First-principles data

[DFT-LDA] ZrSe2 (zirconium diselenide) (space group P-3m1): volume = 23.6 Å³/atom
[DFT (PBEsol)] O7Sc2Ti2 (space group C2/m): volume = 13.0 Å³/atom
[r2SCAN+D3(BJ)] TaW3S8 (space group Pmm2), -1% biaxial strain in the (010) plane: volume = 18.0 Å³/atom
[DFT (PBE)] ordered Ge0.75Si0.25O2 (space group P2/m), ε_biax = +2% in the (100) plane: volume = 9.5 Å³/atom
[PET-OMat-S (machine-learned potential)] Co4NiSi10 (space group Immm): volume = 12.8 Å³/atom
[DFT (PBE)] ordered SnS0.5Se0.5 (space group R-3m): volume = 26.3 Å³/atom
[rigid-ion Morse (force field)] wurtzite MgO (space group P63mc), +2.25% biaxial strain in the (0001) plane (remark: doubtful: it relaxed to a cell whose proportions differ from the given one's by over 8%): volume = 10.8 Å³/atom; vs experiment: unstrained MgO (Fm-3m): volume 9.35 Å³/atom (300 K, diffraction)
[DFT-LDA] body-centered cubic niobium: volume = 17.0 Å³/atom; vs experiment: volume 17.98 Å³/atom (diffraction)
[MACE-MPA-0 (machine-learned potential)] ordered In0.4Ga0.4Al0.2As (space group R3m), R3m chemical order, 29% hetero-pairs: volume = 26.0 Å³/atom
[PET-OMat-S (machine-learned potential)] simple cubic antimony: volume = 29.6 Å³/atom; vs experiment: volume 31.55 Å³/atom (diffraction)
[DFT-LDA] BiGeHgSb (space group R3m): volume = 32.4 Å³/atom
[SCAN] anatase-type zirconia, ε_biax = +3% in the (001) plane: volume = 14.7 Å³/atom; vs experiment: unstrained ZrO2 (P21/c): volume 11.73 Å³/atom (298 K, diffraction)
[DFT (PBE)] C2HfTa (space group R-3m): volume = 11.9 Å³/atom
[DFT (PBE)] ordered FeSe0.5Te0.5 (space group P3m1): volume = 18.7 Å³/atom
[MACE-MPA-0 (machine-learned potential)] Cd2MgO3 (space group Cmc2_1): volume = 15.3 Å³/atom
[DFT-LDA] CuNaNb2O6 (space group R3): volume = 11.0 Å³/atom
[MACE-MPA-0 (machine-learned potential)] HfZr2TiSe8 (space group P-42m): volume = 23.7 Å³/atom
[revPBE] hexagonal vanadium diboride: volume = 8.0 Å³/atom; vs experiment: volume 7.82 Å³/atom (diffraction)
[DFT (r2SCAN)] cubic Laves phase Co2Zr: volume = 13.3 Å³/atom; vs experiment: volume 13.89 Å³/atom (diffraction)
[SevenNet-l3i5 (machine-learned potential)] B4ReZr (space group P-6m2): volume = 10.2 Å³/atom
[optB88-vdW] B2 ScAl (space group Pm-3m), -0.5% biaxial strain in the (001) plane: volume = 19.2 Å³/atom
[DFT (PBE)] NbO9Sr3Ti2 (space group P4/mmm): volume = 12.7 Å³/atom
[DFT (r2SCAN)] LiIrGa2 (space group Fm-3m), -1.5% biaxial strain in the (001) plane: volume = 13.7 Å³/atom; vs experiment: unstrained LiIrGa2 (Fm-3m): volume 13.53 Å³/atom (diffraction)
[MACE-MPA-0 (machine-learned potential)] NbO6Sr2Zr (space group P4/mmm): volume = 14.2 Å³/atom